When gamma′-Co₃Nb (-1.6% uniaxial deformation along [001]) is calculated with PET-MAD-S 1.6 (machine-learned potential), the volume per atom is 12 A^3/atom.
We ran PBEsol on ordered Si₀.₅Sn₀.₅ (Cm) and found that its volume per atom is 29 A^3/atom.
We ran Buckingham (force field) on TiO₂ (P6₃/mmc) (at 2 GPa) and found that its volume per atom is 25 A^3/atom. In experiments on TiO2 (P42/mnm) at ambient pressure, the volume is 10.41 Å³/atom (diffraction).
We ran PBEsol on InAl4NSb4 (R3m) and found that its volume per atom is 26 A^3/atom.
We ran HSE06+D3 on TiZr₂S₄Se₂ (P3m1) (+2% uniaxial deformation along [11-20]) and found that its volume per atom is 23 A^3/atom.
When Ru5Pt4 (I4/mmm) (+3% uniaxial strain along [110]) is calculated with vdW-DF3-opt1, the volume per atom is 14 A^3/atom.
We ran PBEsol on Zn₂IrSc₃ (I4/mmm) and found that its volume per atom is 17 A^3/atom.
We ran HSE06 on Zn3V2O8 (C2/m) and found that its volume per atom is 13 A^3/atom.
When C₁₅H₁₀O₂ (P-1) is calculated with LDA, the volume per atom is 9 A^3/atom. As measured, it has a volume of 9.78 Å³/atom (296 K, diffraction).
When Sn2Cd2Se3Te (C2/m) (at 1.5 GPa) is calculated with SOGGA, the volume per atom is 24 A^3/atom.
We ran PBEsol on PbCoRuO₆ (P312) and found that its volume per atom is 12 A^3/atom.
We ran SevenNet-l3i5 (machine-learned potential) on BiAu₆Sc (P4/mmm) (remark: doubtful: it relaxed to a cell whose proportions differ from the given one's by over 8%) and found that its volume per atom is 20 A^3/atom.
We ran MACE-MPA-0 (machine-learned potential) on PtIn2 (I4/mcm) and found that its volume per atom is 21 A^3/atom. In experiments on PtIn2 (Fm-3m), the volume is 21.48 Å³/atom (diffraction).
When SrMnZnP (P4/nmm) is calculated with PET-OMat-S (machine-learned potential), the volume per atom is 21 A^3/atom.
We ran HISS on Co₅W (Cmmm) (remark: doubtful: the cell isn't fully relaxed) and found that its volume per atom is 13 A^3/atom.
When Sr2NiO3Cl (P4/nmm) is calculated with r²SCAN+rVV10, the volume per atom is 15 A^3/atom.
When SnGa₂MgN₄ (Pmm2) is calculated with PET-MAD-S 1.6 (machine-learned potential), the volume per atom is 12 A^3/atom.
We ran HISS on NiCrY₂Ge₄ (Amm2) (remark: not the ground state; doubtful: it relaxed to a cell whose proportions differ from the given one's by over 8%) and found that its volume per atom is 19 A^3/atom.
We ran PBEsol on Ni₃PdFe₂Mn₂ (C2/m) and found that its volume per atom is 12 A^3/atom.
When In₃Ti₂ (Fdd2) is calculated with PET-OMat-S (machine-learned potential), the volume per atom is 21 A^3/atom.
We ran r2SCAN on PtInGa (P4/nmm) and found that its volume per atom is 20 A^3/atom.
We ran OFR2 on Pb (Pm-3n) and found that its volume per atom is 31 A^3/atom. In the lab, Pb (Fm-3m) shows a volume of 30.33 Å³/atom (diffraction).
When Ni₂YGe₂ (I4/mmm) is calculated with r²SCAN+rVV10, the volume per atom is 16 A^3/atom.
We ran PBEsol on thortveitite-type Cu₂As₂O₇ (+0.8% uniaxial deformation along [001]) and found that its volume per atom is 12 A^3/atom. Experimentally, unstrained Cu2As2O7 (C2/c) has a volume of 12.40 Å³/atom (293 K, diffraction).
When YAlO3 (Pnma) (-0.5% biaxial strain in the (001) plane) is calculated with PBEsol, the volume per atom is 10 A^3/atom. Experiment gives unstrained YAlO3 (P63/mmc) a volume of 12.34 Å³/atom (diffraction).
We ran r2SCAN on In3AsSb2 (P-3m1) (P-3m1 order with 33% unlike pairs) and found that its volume per atom is 26 A^3/atom.
When Ti4MoRh3 (P4/mmm) is calculated with PET-OMat-S (machine-learned potential), the volume per atom is 15 A^3/atom.
When Ti₂YAs₃ (I4/mmm) is calculated with SevenNet-l3i5 (machine-learned potential), the volume per atom is 20 A^3/atom.
We ran r2SCAN on Ga₂In₂BAs₅ (I-4m2) and found that its volume per atom is 23 A^3/atom.
We ran CHGNet 0.3.0 (machine-learned potential) on TiTaO4 (C2/m) and found that its volume per atom is 13 A^3/atom.
We ran PET-OMat-S (machine-learned potential) on AgI₃ (R-3m) and found that its volume per atom is 41 A^3/atom.
When Al₂NiCuCo₄ (Cmmm) is calculated with PBEsol, the volume per atom is 11 A^3/atom.